{"compound": "Cu1 O1 Tl1", "space_group": "No. 95", "method": "PBEsol", "cell volume per atom [Å3/atom]": 20.0}
{"compound": "ordered Ta0.5Nb0.5C", "space_group": "No. 166", "system": "P = 6 GPa", "method": "PBE", "cell volume per atom [Å3/atom]": 10.9}
{"compound": "F1 H2 In1", "space_group": "No. 123", "system": "-0.75% axial strain in the [001] direction", "method": "PBEsol", "cell volume per atom [Å3/atom]": 15.0}
{"compound": "Nb5Co11", "space_group": "P4mm", "method": "PBEsol", "cell volume per atom [Å3/atom]": 12.1}
{"compound": "tetragonal GeS2", "space_group": "I-42d", "method": "PBEsol+D3(BJ)", "remark": "doubtful: it relaxed to a cell whose proportions differ from the given one's by over 8%", "cell volume per atom [Å3/atom]": 21.4, "observed": "volume = 22.88 Å³/atom (diffraction)"}
{"compound": "demicheleite-(I) (BiSI)", "method": "SevenNet-l3i5+D3(BJ) (machine-learned potential)", "cell volume per atom [Å3/atom]": 29.7, "observed": "volume = 29.62 Å³/atom (diffraction)"}
{"compound": "B2 Fe1 Pt1", "space_group": "No. 38", "method": "LDA", "remark": "doubtful", "cell volume per atom [Å3/atom]": 9.0}
{"compound": "Cd1 Se4 Y2", "space_group": "No. 156", "system": "P = 1.5 GPa", "method": "PET-OMat-S (machine-learned potential)", "cell volume per atom [Å3/atom]": 33.0}
{"compound": "KF", "space_group": "Fm-3m", "system": "at 7.5 GPa", "method": "r²SCAN", "cell volume per atom [Å3/atom]": 16.3, "observed": "KF (Fm-3m) at ambient pressure: volume = 19.11 Å³/atom (diffraction)"}
{"compound": "Sn2STe", "space_group": "Pmmn", "method": "PET-MAD-S 1.6 (machine-learned potential)", "cell volume per atom [Å3/atom]": 29.4}
{"compound": "WC-type NbN", "space_group": "No. 187", "system": "P = 9 GPa", "method": "PET-OMAD-S (machine-learned potential)", "cell volume per atom [Å3/atom]": 10.4, "observed": "NbN (P-6m2) at ambient pressure: volume = 10.44 Å³/atom (diffraction)"}
{"compound": "Sr2TiIrO6", "space_group": "I4/m", "method": "PBE", "cell volume per atom [Å3/atom]": 12.3}
{"compound": "Fe", "space_group": "No. 139", "method": "PET-OMat-S (machine-learned potential)", "cell volume per atom [Å3/atom]": 11.3, "observed": "Fe (Im-3m): volume = 11.84 Å³/atom (diffraction)"}
{"compound": "Li2 Pd1", "space_group": "No. 191", "method": "PBEsol", "cell volume per atom [Å3/atom]": 13.5, "observed": "volume = 14.09 Å³/atom (diffraction)"}
{"compound": "ordered Sc0.625Al0.375N", "space_group": "No. 187", "method": "r²SCAN", "cell volume per atom [Å3/atom]": 12.2}
{"compound": "hexagonal CdTe", "space_group": "No. 186", "method": "LDA", "cell volume per atom [Å3/atom]": 33.6, "observed": "CdTe (F-43m): volume = 34.01 Å³/atom (diffraction)"}
{"compound": "inverse perovskite LiBaF3", "method": "r²SCAN", "cell volume per atom [Å3/atom]": 12.8}
{"compound": "aragonite-type LaBO3", "system": "P = 1.5 GPa", "method": "SevenNet-0 (machine-learned potential)", "cell volume per atom [Å3/atom]": 12.5, "observed": "LaBO3 (Pnma) at ambient pressure: volume = 12.39 Å³/atom (296 K, diffraction)"}
{"compound": "ordered In0.2Ga0.8Sb", "space_group": "No. 8", "method": "PET-OMat-S (machine-learned potential)", "cell volume per atom [Å3/atom]": 31.2}
{"compound": "HfZrS2Se2", "space_group": "P-3m1", "method": "PET-OMAD-S+D3(BJ) (machine-learned potential)", "cell volume per atom [Å3/atom]": 21.4}
{"compound": "Cu4 Eu1 P2", "space_group": "No. 136", "method": "PBE+U", "cell volume per atom [Å3/atom]": 15.1}
{"compound": "Al1 As3 Ga2", "space_group": "No. 156", "method": "LDA", "cell volume per atom [Å3/atom]": 22.4}
{"compound": "Cu2 Pd1 Sn1", "space_group": "No. 11", "system": "biaxial ε_∥ = -1%, (001) plane", "method": "PET-OMAD-S (machine-learned potential)", "cell volume per atom [Å3/atom]": 14.4}
{"compound": "FeB-type TiSi", "space_group": "No. 62", "method": "MACE-MPA-0 (machine-learned potential)", "cell volume per atom [Å3/atom]": 14.7}